monoclinic BaIn2O4 (space group P2_1/c) was studied in r2SCAN, where its formation energy equals -2.15 eV per atom.

wurtzite ZnO (space group P63mc) was studied in optB86b-vdW, where its formation energy equals -1.56 eV per atom. In the lab, ZnO (P63mc) shows a formation enthalpy of -350.46 kJ/mol (single crystal, 298.15 K, calorimetry).

MnGeO3 (space group Pbca) was studied in HSEsol, where its formation energy equals -1.91 eV per atom.

PbSiO3 (space group P2/c) was studied in PET-MAD (a learned potential that was trained on r²SCAN), at its own relaxed structure and not DFT's, where its formation energy equals -2.38 eV per atom. Experimentally, it has a formation enthalpy of -273.83 kcal/mol (alamosite).

Within vdW-DF2, RuIn3 (space group P42/mnm) is found to have a formation energy of -0.06 eV per atom.

orthorhombic SbSeI (space group Pnma) was studied in OFR2, where its formation energy equals -0.33 eV per atom. Experiment gives SbSeI (Pnma) a formation enthalpy of -22.3 kcal/mol (vapour pressure measurement).

trirutile CoTa2O6 was studied in r²SCAN0, where its formation energy equals -2.90 eV per atom.

trigonal Bi4GeTe7 (space group P-3m1) was studied in AM05, where its formation energy equals -0.20 eV per atom. Experimentally, it has a formation enthalpy of -231.7 kJ/mol (powder, 298 K, EMF of concentration cells).

Heusler Co2TiSn (space group Fm-3m) was studied in HSE06+D3, where its formation energy equals -0.54 eV per atom. Measurements on it find a formation enthalpy of -154 kJ/mol (powder, 298 K, high-temperature direct synthesis calorimetry).

GdRh2 (space group Fd-3m) was studied in BEEF-vdW, where its formation energy equals -0.72 eV per atom. When it is measured, the formation enthalpy is -196 kJ/mol (give or take 0.017, by direct synthesis calorimetry).

Na2Mg(CO3)2 (space group R-3) was studied in r2SCAN, where its formation energy equals -2.04 eV per atom.

orthorhombic SrGa2S4 (space group Fddd) was studied in BEEF-vdW, where its formation energy equals -1.22 eV per atom.

cubic CeIn3 (space group Pm-3m) was studied in r²SCAN+rVV10, where its formation energy equals -0.54 eV per atom. Experiment gives it a formation enthalpy of -47.88 kcal/mol (AuCu3 type, 298 K, DTA).

monoclinic KEuSiS4 (space group P2_1) was studied in LAK, where its formation energy equals -1.46 eV per atom.

tetragonal NdB4 (space group P4/mbm) was studied in MACE-MPA-0 (a learned potential that was trained on PBE), at its own relaxed structure and not DFT's, where its formation energy equals -0.58 eV per atom. Experiment gives NdB4 (P4/mbm) a formation enthalpy of -266 kJ/mol (give or take 0.016, at 298 K).

Within revPBE+D3, hexagonal La5Ge3 (space group P6_3/mcm) is found to have a formation energy of -0.72 eV per atom.